HSEsol run on Y2Co5As2 (yttrium cobalt arsenide) (P4/mmm, tetragonal), in the unit cell of Y2Co5P2 finished: net magnetic moment = 0.57 μB/atom
M06-2X run on Rb2LiCrI6 (rubidium lithium chromium iodide) (P-3m1, trigonal), -2.25% (0001) biaxial strain finished: net magnetic moment = 0.30 μB/atom
v2-sregTM run on L10 iron platinum (P4/mmm, tetragonal) finished: net magnetic moment = 1.64 μB/atom; vs measured: net moment 1.7 μB/atom
BEEF-vdW run on EuCuAs (I41md) finished: net magnetic moment = 2.33 μB/atom; vs measured: EuCuAs (hexagonal Ni2In-type, P63/mmc): saturation moment per atom 2.333 μB (single crystal, in a saturating field, 2 K, vibrating sample magnetometry)